According to r²SCAN+rVV10, PtSiO3 [C2/m] has a max. Γ phonon freq. (computed cell) of 925.7 1/cm. At the LDA level, Bi3SbSe2Te4 [R3m, No. 160] (+1.5% [1-100] uniaxial strain) shows a calculated minimum direct band gap of 0.370 eV. At the r²SCAN level, HfV3C2N2 [P3m1, No. 156] (remark: doubtful) shows an e-ph resistivity at room temperature (I ∥ ab) of 126.2 μΩ-cm, a phonon-limited resistivity along the c axis at room temperature of 47.16 μΩ-cm, an EPC constant λ of 0.984 and a conduction-electron mean free path at room temperature of 1.371 nm. At the r²SCAN level, Y2S2Te [Immm, No. 71] shows a calculated minimum direct band gap of 2.458 eV. According to RS-DDH, Na4PdPtSe4 [Cm] has a calculated E_gap of 1.6 eV. According to HISS, ZnCuAg4 [C2/m, No. 12] has a calculated E_gap of 0.0 eV. According to r²SCAN, CsAlS2 [Ama2] has a static dielectric constant ε0 of 7. According to HSE06, MnFe2ZnN [P4/mmm] (+1% biaxial strain in the (110) plane) has a net magnetization of 1.7 μB/atom. At the r²SCAN level, SbSAt [P21/m, No. 11] shows an average Sb-site bond length (3 nearest neighbors) of 2.643 Å. At the r²SCAN level, ScCuRhSi2 [F222, No. 22] shows a density of electronic states g(E) within roughly 0.4 eV on either side of the Fermi level of 0.536 states/eV per atom, a max. Γ phonon freq. (computed cell) of 491.5 1/cm and a mixing energy relative to ScRh2Si2 and ScCu2Si2 in the I4/mmm structure of 45.66 meV per atom. As measured, Cu (Fm-3m) has a volume of 11.58 Å³/atom (diffraction). At the TM level, 4H-copper [P63/mmc, No. 194] shows an atomic volume of 11 Å³/atom. At the r²SCAN+rVV10 level, AgTi4 [I4/mmm, No. 139] (shear strain of +1.5% between the [100] and [001] directions) shows a calculated E_gap of 0.0 eV. At the PBEsol level, MgCdHgTe3 [Imm2, No. 44] shows a calculated E_gap of 0.6 eV. At the r²SCAN level, ζ′-Au5Sn (pressure: 5 GPa) (remark: without LO-TO splitting) shows a highest-frequency Γ mode without LO–TO splitting of 147 1/cm. At the HSEsol level, AgZrRuRh [F-43m, No. 216] shows a calculated E_gap of 0.0 eV. At the HSE06 level, MnIr2Ga [Fm-3m, No. 225] shows a calculated E_gap of 0.0 eV. When unstrained YTaO4 (C2/c) is measured, the band gap is 5.0 eV (transmittance). According to HSE06, YTaO4 (yttrium tantalate) [I41/amd, No. 141] (lattice fixed to that of YVO4) has a calculated minimum direct band gap of 6.417 eV. Experimentally, unstrained BaZrF6 (Cmme) has a volume of 15.02 Å³/atom (293 K, diffraction). At the mBEEF level, BaZrF6 [Cmme] (-1.5% biaxial strain in the (001) plane) shows an atomic volume of 15 Å³/atom. According to r²SCAN, NaIn2I3 [Immm, No. 71] ((010) biaxial strain, ε = -4.5%) has a min. optical phonon freq. at Γ (imag. as negative) of -25.10 1/cm, an ε∞ (isotropic average) of 6.000 and a mean long-wavelength refractive index of 2.450. At the MS0 level, Ta2WNi [P4/mmm, No. 123] shows an enthalpy of formation of -0.1 eV/atom. According to AM05, HfCu3SeS3 [R3m, No. 160] has an enthalpy of formation of -0.6 eV/atom. According to SCAN0, ZnIn2S2Se2 [P1, No. 1] has a calculated E_gap of 3.1 eV. At the PBEsol level, SrMoF6 [R-3, No. 148] shows an enthalpy of formation of -3.0 eV/atom. At the r²SCAN level, Ga4N3As [P3m1, No. 156] ((10-10) biaxial strain, ε = -1.5%) shows a density of electronic states g(E) within roughly 0.2 eV on either side of the Fermi level of 0.079 states/eV per atom and a mean in-plane normal stress in the tension-positive convention of -4.030 GPa.